1. GaSb (I4mm), at 1.5 GPa: rVV10 mean atomic volume 26.3 A^3/atom
2. Fe2LaP2 (I4/mmm, tetragonal), +0.8% biaxial strain in the (001) plane: PBE lattice parameter along the a axis 3.848 Å, c lattice constant 10.79 Å, mass per unit volume 6.496 g cm⁻³, mean nearest-neighbor separation 2.400 Å, shortest center-to-vertex distance in the La coordination polyhedron 3.162 Å, longest La bond length in the first coordination shell 3.314 Å [experiment: unstrained Fe2LaP2 (I4/mmm): a = 3.838, c = 11.006 Å (295 K)]